DFT results

We ran MACE-MPA-0 (machine-learned potential) on Cd₃MnS₂Se₂ [R-3m] and found that its lowest zone-center optical phonon frequency (negative if imaginary) is 44.21 cm-1.

When SnGe₃Si₁₀ [R3m] is calculated with DFT (PBEsol), the atomic volume is 21.4 Å³ per atom.

When V₃MnO₈ [Cm] is calculated with r2SCAN meta-GGA, the D(E) averaged from about 0.4 eV below to about 0.4 eV above E_F is 0.201 states/eV per atom, the spin polarization near E_F is 99.25 % and the maximum atom-resolved spin moment is 3.470 μB.

We ran DFT (PBEsol) on K₆ZnCdH₁₀ [I-42m] (+2% equibiaxial strain in (001)) and found that its harmonic average of the effective mass of holes over crystal directions is 1.807 m_0, its energy difference ΔE with respect to the unstrained lattice is 1.010 meV per atom and its average in-plane stress (tensile positive) is 0.537 GPa.

When Pr₂Zr₂O₅S₂ [I4/mmm] (+3% equibiaxial strain in (001)) is calculated with HSE06 hybrid DFT, the maximum atom-resolved spin moment is 1.904 μB.

We ran r²SCAN+rVV10 on V₂MoWS₈ [Pmm2] and found that its D(E) averaged from about 0.4 eV below to about 0.4 eV above E_F is 0.462 states/eV per atom.

We ran r2SCAN meta-GGA on MnN (manganese mononitride) [I4/mmm] (+2% equibiaxial strain in (100)) and found that its D(E) averaged from about 0.4 eV below to about 0.4 eV above E_F is 0.302 states/eV per atom, its maximum atom-resolved spin moment is 3.529 μB, its energy difference ΔE with respect to the unstrained lattice is 10.49 meV per atom and its average in-plane stress (tensile positive) is 8.853 GPa. As measured, unstrained MnN (θ, tetragonally distorted rocksalt, I4/mmm) has an ordered moment of 3.3 μB (for Mn, 298 K, neutron powder diffraction).

We ran r²SCAN+D3(BJ) on Bi2Te2ICl [P3m1] and found that its atomic volume is 35.8 Å³ per atom.

We ran DFT (PBEsol) on SrB₆ (strontium boride) [Pm-3m] (with the lattice vectors of CaB₆) and found that its average nearest-neighbor distance is 1.864 Å and its avg. NN distance at the Sr site (24 neighbors) is 3.037 Å.

We ran DFT (PBEsol) on MnFeCo₄Ga₂ [R3m] (+2.4% equibiaxial strain in (11-20)) and found that its magnetization M is 1.15 μ_B/atom.

We ran r2SCAN meta-GGA on La2Y3LuO9 [P3m1] and found that its cell parameter a is 3.741 Å, its c lattice constant is 17.77 Å, its ρ is 6.656 g/cc, its average nearest-neighbor distance is 2.316 Å, its smallest first-neighbour distance of oxygen is 2.217 Å and its maximum distance from O to its first-shell neighbors is 3.177 Å.

We ran SCAN on TaIr [Pm-3m] and found that its D(E) averaged from about 0.2 eV below to about 0.2 eV above E_F is 1.108 states/eV per atom and its mean Fermi velocity ⟨v_F⟩ is 5.530 10⁵ m/s.

When CaNi₂Al [P4/mmm] is calculated with SevenNet-l3i5 (machine-learned potential), the isotropic shear modulus μ (Hill approximation) is 38.75 GPa, the Hill Young's modulus E_H is 101.4 GPa, the stiffness matrix element C11 is 112.7 GPa, the stiffness matrix element C12 is 73.98 GPa, the stiffness matrix element C13 is 66.19 GPa and the stiffness matrix element C33 is 163.7 GPa.

We ran r2SCAN meta-GGA on K2AlGaS4 [C2] (remark: doubtful) and found that its harmonic average of the effective mass of holes over crystal directions is 2.664 m_0.

When C₄H₅N₃Se [P-1] is calculated with rVV10, the m_e* is 1.94 m_0.

We ran r2SCAN meta-GGA on SnGa₄S₇ [Pc] and found that its m_e* is 0.38 m_0.

When Cs2Ca2AsSb [P4mm] is calculated with SCAN+rVV10, the m_e* is 0.50 m_0.

We ran r2SCAN meta-GGA on La₂Ru₂CPb₂ [C2/m] (at p = 0.5 GPa) and found that its maximum distance from C to its first-shell neighbors is 1.855 Å and its dilatation ΔV/V is -0.633 %.

We ran TASK on NaAs₃O₄I₂ [Amm2] (at p = 8 GPa) and found that its harmonic average of the effective mass of holes over crystal directions is 0.494 m_0.

When Si₂SO₃ [C2] (C2 ordered phase, 38% dissimilar pairs) is calculated with DFT-LDA (remark: doubtful: it includes the strain energy of another functional's geometry), the energy per atom referenced to the C2-ordered phase with 54% unlike pairs is -21.28 meV per atom.

We ran rVV10 on UO₂Br [Cmcm] and found that its cell parameter a is 4.169 Å, its lattice parameter b is 20.17 Å, its c lattice constant is 4.023 Å, its ρ is 6.869 g/cc, its average nearest-neighbor distance is 2.335 Å and its smallest first-neighbour distance of bromine is 2.983 Å. Measurements on it find a = 4.106, b = 20.2, c = 3.98 Å (diffraction, on the paper's own axes).

When Ti₂CuAl₃ [P6₃/mmc] ([11-20]–[0001] shear strain: +2.4%) is calculated with r2SCAN meta-GGA, the D(E) averaged from about 0.4 eV below to about 0.4 eV above E_F is 0.532 states/eV per atom, the spin polarization near E_F is -32.02 % and the maximum atom-resolved spin moment is 0.729 μB.

When Mn₂FePtNi₈ [Cm] (+1.6% equibiaxial strain in (100)) is calculated with HISS, the D(E) averaged from about 0.4 eV below to about 0.4 eV above E_F is 0.205 states/eV per atom, the spin polarization near E_F is -8.32 % and the maximum atom-resolved spin moment is 4.061 μB.

When WS₂ (tungsten disulphide) [Pa-3] is calculated with revTPSS, the D(E) averaged from about 0.4 eV below to about 0.4 eV above E_F is 1.013 states/eV per atom.

When HfZr₃Ni₂Ge₂Si₂ [Cm] (-3% equibiaxial strain in (010)) is calculated with DFT (PBEsol) (remark: doubtful: the average over energy may be far from the value at the Fermi level itself, and can even change the other way), the D(E) averaged from about 0.2 eV below to about 0.2 eV above E_F is 0.503 states/eV per atom.

When C12H10Br2CdN2O4 [P-1] is calculated with OFR2 (remark: doubtful: it includes the strain energy of another functional's geometry), the formation energy per atom is -0.38 eV/atom.

When PdNiSn [P4/nmm] is calculated with SevenNet-l3i5 (machine-learned potential), the atomic volume is 16.3 Å³ per atom.

When Ca₂Ti₂As₂OCl₂ [I4/mmm] (+0.75% equibiaxial strain in (001)) is calculated with PET-OMat-S (machine-learned potential), the energy difference ΔE with respect to the unstrained lattice is 1.235 meV per atom and the average in-plane stress (tensile positive) is 1.331 GPa.

We ran r2SCAN meta-GGA on Zr₄C₂NO [Imma] and found that its formation energy per atom is -1.79 eV/atom.

We ran SevenNet-0 (machine-learned potential) on CdAl4Sb4S [R3m] and found that its atomic volume is 29.4 Å³ per atom.

When HfZr₂N [Cmmm] is calculated with DFT (PBEsol), the bulk modulus is 129 GPa.

When AgZn₅ [Cmmm] (uniaxial strain ∥ [010]: -2.25%, transverse dimensions constant) is calculated with DFT (PBEsol), the D(E) averaged from about 0.2 eV below to about 0.2 eV above E_F is 0.294 states/eV per atom, the energy difference ΔE with respect to the unstrained lattice is 3.452 meV per atom and the uniaxial normal stress (compression negative) is -3.348 GPa.